| Crystal | Space group | System | Functional | Remark | Result | experimental value |
|---|---|---|---|---|---|---|
| CoCu5 | #123 | - | PBE | - | net magnetic moment μ 0.27 Bohr magnetons per atom | - |
| Rb2AgSb | Cmcm | - | PBEsol | doubtful | hole effective mass mh* harmonically averaged over directions 2.243 m0 | - |
| Ag2InSn | #187 | - | PBE | without LO-TO splitting | top zone-centre optical mode 135 cm⁻¹ | - |
| NiZnInBi | #156 | - | PBEsol | - | D(E) averaged from about 0.2 eV below to about 0.2 eV above EF 0.393 states/eV per atom; average Fermi velocity 8.167 10⁵ m/s | - |
| Pb2MgS2Se | #164 | under biaxial strain of +2% in the (0001) plane | PBEsol | without LO-TO splitting | top zone-centre optical mode 237 cm⁻¹ | - |
| HfSiO4 | #65 | - | HSE06@PBE | - | calculated minimum vertical band gap 3.641 eV | - |
| Pb3HfTi2O9 | #164 | - | r²SCAN | - | crystallographic density Dx 8.946 g cm⁻³; mean nearest-neighbour distance 2.103 angstrom; unit-cell parameter a 5.651 angstrom; cell parameter along the c axis 6.980 angstrom; average nearest-neighbor distance at the 12-coordinate Pb site 2.838 angstrom | - |
| t-Te | - | - | vdW-DF | - | average volume per atom 37.9 Å³ per atom | volume 33.77 Å³/atom (diffraction) |
| MgZnO2 | P4/mmm | - | PBEsol | - | calculated band gap 1.75 eV | Mg0.5Zn0.5O (alloy): band gap 4.5 eV (film) |
| In2GaAlAs4 | #115 | - | PET-OMat-S+D3(BJ) (machine-learned potential) | - | formation energy -0.24 eV per atom | - |
| Sc4AlN5 | #12 | - | r2SCAN+D3(BJ)-ATM | - | average volume per atom 10.7 Å³ per atom | - |
| HgGa2S4 | #40 | under biaxial strain of +2.4% in the (001) plane | r²SCAN | - | average volume per atom 23.4 Å³ per atom | unstrained HgGa2S4 (I-4): volume 22.21 Å³/atom (diffraction) |
| ilmenite CoTiO3 | - | under biaxial strain of +1.5% in the (10-10) plane | PBE | - | calculated band gap 0.00 eV | unstrained CoTiO3 (R-3): band gap 2.28 eV |
| Sc3InN4 | #166 | external pressure of 10 GPa | vdW-DF-cx | - | calculated minimum vertical band gap 1.615 eV | - |
| Ge2BiSbTe5 | #1 | - | PBEsol | - | unit-cell parameter a 6.097 angstrom; cell length b 7.357 angstrom; cell parameter along the c axis 7.360 angstrom; crystallographic density Dx 6.677 g cm⁻³; mean nearest-neighbour distance 2.856 angstrom | - |
| Zn2GaAl3O8 | Cm | - | revPBE | doubtful | hole effective mass mh* harmonically averaged over directions 2.045 m0 | - |
| Ir2Cl3Br3 | #6 | - | HSE03 | - | calculated minimum vertical band gap 2.275 eV | - |
| Mo2Ru2CN3 | P3m1 | - | PBE | - | unit-cell parameter a 2.909 angstrom; cell parameter along the c axis 11.45 angstrom; crystallographic density Dx 8.865 g cm⁻³; mean nearest-neighbour distance 2.052 angstrom | - |
| BaFeSiO4 | #62 | - | PBE+U | - | net magnetic moment μ 0.00 Bohr magnetons per atom | - |
| LaLuS3 | #11 | - | PBEsol | - | calculated minimum vertical band gap 1.783 eV | - |
| Pd4S | P-421c | - | SCAN | - | calculated band gap 0.00 eV | - |
| HfZr3O8 | #38 | under biaxial strain of -2% in the (001) plane | r²SCAN | - | unit-cell parameter a 3.521 angstrom; cell length b 7.040 angstrom; cell parameter along the c axis 10.53 angstrom; crystallographic density Dx 7.384 g cm⁻³; mean nearest-neighbour distance 2.048 angstrom; minimum first-shell coordination distance d_min of Zr 2.052 angstrom | - |
| SrSiP | #146 | - | PET-OMAD-S (machine-learned potential) | - | lowest Γ-point phonon frequency excluding acoustic modes (imaginary reported as negative) -134.7 cm⁻¹ | - |
| ZrSi5N8 | #6 | under biaxial strain of -2.4% in the (100) plane | HSE06@PBE | - | calculated minimum vertical band gap 3.913 eV | - |